crystal, space group, system, lab value, theory, remark, result
ScAlN₂, P3m1, "ε_[11-20] = -2.25%, uniaxial", -, GW (G0W0@r2SCAN), -, theoretical E_gap 4.46 eV
Ga₂SiSe, I-42d, -, -, DFT-LDA, -, ΘD (elastic) 328.0 K
GeSe2O6, P21/c, +1% biaxial strain in the (100) plane, -, MACE-MPA-0+D3(BJ) (machine-learned potential), doubtful: it relaxed to a cell whose proportions differ from the given one's by over 8%, V/N 14.3 Å3/atom
NiSn₂, Fm-3m, -, -, DFT-LDA, -, D(E) averaged from about 0.2 eV below to about 0.2 eV above EF 0.377 states/eV per atom; Hill shear modulus 36.33 GPa; Young's modulus (Voigt–Reuss–Hill average) 97.55 GPa; polycrystalline Poisson's ratio ν (Hill average) 0.342; polycrystalline longitudinal sound velocity 4.224 km s⁻¹; transverse elastic wave velocity in the polycrystal 2.068 km s⁻¹
ZrRu₆P₄, P-6m2, -, -, HSE, -, D(E) averaged from about 0.4 eV below to about 0.4 eV above EF 0.265 states/eV per atom
Rb₂PdH₆, Fm-3m, "ε_[110] = +1.6%, uniaxial", -, r²SCAN, -, V/N 17.3 Å3/atom
CuGe₂Bi₃, Imm2, -, -, vdW-DF2, -, formation enthalpy 0.14 eV atom⁻¹
Zr₂Pd₂AlSb, I-42d, -, -, DSH, -, theoretical E_gap 0.57 eV
Ti₂Nb₄NiRu₅, I4/mmm, -, -, PET-OMat-S (machine-learned potential), -, ΘD (elastic) 340.2 K
CaGeF₆, R-3, -, -, GGA-PBEsol, doubtful: two programs disagree under PBEsol, lowest optical phonon frequency at Γ (imaginary shown as negative) 68.16 cm^-1
PbZn₃TeSeS₂, Pm, -, -, HSE, -, theoretical E_gap 1.81 eV
Ti₂Ta₂C₃, C2/m, -, -, r²SCAN, -, D(E) averaged from about 0.2 eV below to about 0.2 eV above EF 0.310 states/eV per atom
HfNbC₂, Pmmn, -, -, WC, -, D(E) averaged from about 0.2 eV below to about 0.2 eV above EF 0.313 states/eV per atom
MgPbTi₂O₆, Pmm2, -, -, GGA-PBEsol, -, bulk modulus B 65 GPa
Mg₄Se₃Te, Cm, -, -, GGA-PBEsol, -, static dielectric constant ε0 7.6
Cd₃Zn₂Se₂Te₃, Imm2, "(010)-plane biaxial strain: +2%, cell clamped out of plane", -, PET-OMat-S (machine-learned potential), without LO-TO splitting, top zone-centre optical mode 181 cm^-1
cubic LaFeO3, Pm-3m, -, "LaFeO3 (orthorhombic perovskite, Pnma): ordered moment = 3.9 μB (for Fe)", GGA-PBEsol, -, D(E) averaged from about 0.2 eV below to about 0.2 eV above EF 0.503 states/eV per atom; near-EF spin polarization -65.62 %; highest spin moment of any atom 2.366 Bohr magnetons
2H-Ge, -, "(11-20)-plane biaxial strain: +2.4%, cell clamped out of plane", -, Tersoff (force field), -, strain energy Es 14.72 meV atom⁻¹; average in-plane stress (tensile positive) 4.109 GPa
Cs₂PtCl₂Br₂, Pmm2, -2% equibiaxial strain in (001), -, PET-OMAD-S (machine-learned potential), -, strain energy Es 2.236 meV atom⁻¹; average in-plane stress (tensile positive) -0.488 GPa
ZrNi₄Sn, F-43m, -, -, DFT-LDA, -, V/N 12.9 Å3/atom
ZrNiP, P-6m2, -, -, PET-OMat-S (machine-learned potential), -, bulk modulus B 177 GPa
VSe₂, R-3m, same cell size and shape as TaSe₂, -, r2SCAN+D3(BJ), -, D(E) averaged from about 0.2 eV below to about 0.2 eV above EF 0.527 states/eV per atom; mean carrier speed at the Fermi energy 1.656 10⁵ m/s; near-EF spin polarization 84.91 %; highest spin moment of any atom 1.364 Bohr magnetons
Ti₄Si₃GeSe₄, I-42m, -, -, GGA-PBEsol, -, Hill shear modulus 87.59 GPa; Young's modulus (Voigt–Reuss–Hill average) 212.0 GPa; elastic stiffness coefficient c11 285.4 GPa; elastic stiffness coefficient c12 37.99 GPa; elastic stiffness coefficient c13 74.02 GPa; elastic stiffness coefficient c33 170.3 GPa
SrCa₂N₂, P-3m1, -, -, N12-SX, -, theoretical E_gap 2.63 eV